First-principles data

## L12 ScIr<sub>3</sub>
DFT (PBE) results
volume: 15.3 Å³/atom

## bcc indium metal
DFT (PBE) results
volume: 27.3 Å³/atom
measured: In (I4/mmm): volume = 25.49 Å³/atom (diffraction)

## CuInS2 [C2/m]
DFT (PBE) results
volume: 18.3 Å³/atom
measured: CuInS2 (I-42d): volume = 21.04 Å³/atom (diffraction)

## cubic perovskite lanthanum iron oxide, under 4 GPa pressure
DFT (PBE) results
volume: 11.3 Å³/atom
measured: LaFeO3 (Pnma) at ambient pressure: volume = 12.11 Å³/atom (diffraction)

## strontium monoxide [P6<sub>3</sub>/mmc]
DFT (r2SCAN) results
volume: 17.0 Å³/atom
measured: SrO (Fm-3m): volume = 17.19 Å³/atom (298 K, diffraction)

## CdHgS<sub>2</sub> [Cm]
DFT (PBEsol) results
volume: 25.1 Å³/atom

## lutetium monosulfide [F-43m]
DFT (PBE) results
volume: 26.4 Å³/atom
measured: LuS (Fm-3m): volume = 18.82 Å³/atom (diffraction)

## AlGa<sub>5</sub>P<sub>6</sub> [Cm]
DFT (r2SCAN) results
volume: 20.3 Å³/atom

## SnSi3C2Ge2 [Pm], -1.6% biaxial strain in the (010) plane
GFN1-xTB (tight binding) results
volume: 16.7 Å³/atom

## In4GaAs5 [Imm2]
DFT (PBEsol) results
volume: 27.0 Å³/atom

## rock-salt germanium(II) selenide, under 2 GPa pressure
DFT (r2SCAN) results
volume: 21.5 Å³/atom
measured: GeSe (Pnma) at ambient pressure: volume = 22.91 Å³/atom (diffraction)

## Li<sub>2</sub>TaNbO<sub>6</sub> [R-3]
DFT-LDA results
volume: 10.3 Å³/atom